{"formula": "C54 TiGe2", "sg": "Fddd", "case": "(001) surface, 11.0 Å film", "xc": "r2SCAN", "density of states within about 0.2 eV of the Fermi level [states/eV per atom]": 0.680}
{"formula": "MgZnSe2", "sg": "R3m", "xc": "PBEsol+D3(BJ)", "mean electronic relative permittivity": 6.011}
{"formula": "Ru2Co3Si5", "sg": "P4/mmm", "case": "neutral Si vacancy (site 1 of 3), 40-atom cell", "xc": "PBEsol", "density of states within about 0.4 eV of the Fermi level [states/eV per atom]": 0.521, "spin polarisation near the Fermi level [%]": -1.14, "net spin moment of the cell [μB]": 0.478, "largest spin moment on one atom [μB]": 0.084}
{"formula": "tetragonal Pt5Au3", "sg": "I4/mmm", "xc": "r2SCAN", "density of states within about 0.4 eV of the Fermi level [states/eV per atom]": 0.827}
{"formula": "trigonal KAgIn2Se2", "sg": "P-3m1", "xc": "SevenNet-0 (machine-learned potential)", "remark": "without LO-TO splitting", "top optical phonon [cm⁻¹]": 165}
{"formula": "trigonal lanthanum yttriate (LaYO3)", "sg": "P3m1", "xc": "HSE06@PBE", "calculated band gap [eV]": 5.9}
{"formula": "rhombohedral magnesium metagermanate (MgGeO3)", "sg": "R32", "experiment": "MgGeO3 (ilmenite, R-3): bulk modulus = 195 GPa", "xc": "rigid-ion Morse (force field)", "bulk modulus [GPa]": 197}
{"formula": "Sb2Se3", "sg": "Pnma", "case": "sheet, 2 layers", "experiment": "Sb2Se3 (orthorhombic, Pbnm setting, Pnma): ionisation energy = 5.13 eV ((100) face, XPS valence band edge and secondary electron cut-off)", "xc": "rev-vdW-DF2", "ionization potential [eV]": 5.2}
{"formula": "orthorhombic MnCoP(010) surface", "sg": "Pnma", "case": "film thickness 3.4 Å", "xc": "PBEsol", "surface energy [J/m²]": 2.5}
{"formula": "tetragonal iron distannide (FeSn2)", "sg": "I4/mcm", "case": "(101) slab, film thickness 4.1 Å", "xc": "PBEsol", "remark": "not the ground state", "work function [eV]": 4.3}
{"formula": "mitrofanovite Pt3Te4", "case": "P_Te (site 2 of 2), site fraction 1/16", "xc": "PBE+D3(BJ)", "substitution energy [eV]": 0.7}
{"formula": "tetragonal LaCuSbO(100) surface", "sg": "P4/nmm", "case": "film thickness 6.1 Å", "xc": "PBE", "mean distance to the nearest neighbour [Å]": 2.415, "distance between the film's outermost nuclei [Å]": 4.233, "shortest distance between two atoms [Å]": 2.278}
{"formula": "2H-carborundum", "sg": "P6_3mc", "case": "P_C, site fraction 1/24", "xc": "PBEsol+D3(BJ)", "remark": "doubtful", "net spin moment of the cell [μB]": 0.318, "largest spin moment on one atom [μB]": 0.004}
{"formula": "hexagonal ScAuSi", "sg": "P-6m2", "case": "Ag_Au, site fraction 1/8", "xc": "r2SCAN", "substitution energy [eV]": 1.0}
{"formula": "trigonal PbSi3C4", "sg": "P3m1", "case": "Bi_Si (site 3 of 3), site fraction 1/12", "xc": "PBEsol", "calculated gap between filled and empty levels [eV]": 0.000}
{"formula": "CdMnCl4", "case": "sheet", "xc": "PBE+U", "net moment [μB per atom]": 0.8}
{"formula": "pyrochlore lanthanum zirconium oxide", "case": "N_O (next to 4 La), site fraction 1/28", "xc": "PBE", "lattice constant a [Å]": 10.87, "mean distance from the doped site to its 4 nearest neighbours [Å]": 2.363, "change in volume per atom [%]": 0.280}
{"formula": "rhombohedral cadmium dichloride (CdCl2)", "sg": "R-3m", "case": "sheet, layer count 3", "xc": "r2SCAN+D3(BJ)", "ionization potential [eV]": 8.3}
{"formula": "rhombohedral GaAlNP", "sg": "R3m", "xc": "PET-MAD-S 1.6 (machine-learned potential)", "elastic constant C44 [GPa]": 45.99}
{"formula": "Ca2SeTe", "sg": "R3m", "case": "(11-20) surface, 9.5 Å film", "xc": "HSE06@PBE", "calculated band gap [eV]": 3.2}
{"formula": "WMoS2Te2", "sg": "P-6m2", "case": "neutral Te vacancy, 24-atom cell, from the pure elements", "xc": "PBE+D3(BJ)", "defect formation energy [eV]": 2.0}
{"formula": "orthorhombic CoNiAs2(001) surface", "sg": "Pnnm", "case": "film thickness 7.2 Å", "xc": "PBEsol", "calculated band gap [eV]": 0.0}
{"formula": "rhombohedral ordered Cd0.25Zn0.75O", "sg": "R3m", "case": "Al_Zn (site 2 of 3), site fraction 1/12", "xc": "PBE", "substitution energy [eV]": -3.2}
{"formula": "trigonal Zn3In2Te6", "sg": "P3m1", "case": "Ge_In (4-fold site), site fraction 1/6", "xc": "rVV10", "substitution energy [eV]": 0.8}
{"formula": "tetragonal K2LaScNb4O12", "sg": "I4/mmm", "xc": "r2SCAN", "energy of formation [eV per atom]": -2.8}
{"formula": "hexagonal AlCo", "sg": "P-6m2", "case": "Fe_Co, site fraction 1/18", "xc": "PBEsol", "density of states within about 0.4 eV of the Fermi level [states/eV per atom]": 0.765, "spin polarisation near the Fermi level [%]": -16.19, "largest spin moment on one atom [μB]": 1.122}
{"formula": "trigonal Bi3TeSe2", "sg": "P3m1", "case": "Va_Bi⁰ (site 6 of 6), 36-atom host supercell", "xc": "rev-vdW-DF2", "mean outward shift of the defect site's first shell of neighbours [Å]": 0.097, "largest shift of a host atom [Å]": 0.173}
{"formula": "NaCl-type lanthanum monoantimonide(110) surface", "case": "film thickness 6.8 Å", "xc": "PBEsol", "work function [eV]": 3.5}
{"formula": "rhombohedral silver bismuth sulphide (AgBiS2)", "sg": "R-3m", "case": "(11-20) slab, film thickness 8.0 Å", "xc": "PBEsol", "mean distance to the nearest neighbour [Å]": 2.465, "distance between the film's outermost nuclei [Å]": 6.566, "shortest distance between two atoms [Å]": 2.324}
{"formula": "CdI2-type hafnium(IV) sulfide", "case": "sheet, layer count 3", "xc": "HSE06@PBE", "electron affinity [eV]": 4.8}
{"formula": "hexagonal ordered AlTe0.5Se0.5", "sg": "P-6m2", "xc": "r2SCAN+D4", "volume [Å³ per atom]": 28}
{"formula": "zinc blende mercury(II) selenide(110) surface", "case": "film thickness 10.9 Å", "xc": "LDA", "electron affinity [eV]": 5.2}